Crystal & Symmetry & System & experiment & Method & Result \\
\hline
YSc2AlN4 & C2/m & under +1% of biaxial strain in the (100) plane ({0001} on the underlying hexagonal axes) & - & DFT-PBE & lattice parameter a 10.58 Å; unit-cell parameter b 3.231 Å; lattice parameter c 5.647 Å \\
hexagonal zirconium trichloride & P6$_3$/mcm, hexagonal & - & a = 6.383, c = 6.139 Å & PBE+D3(BJ) & lattice parameter a 6.331 Å; lattice parameter c 6.007 Å \\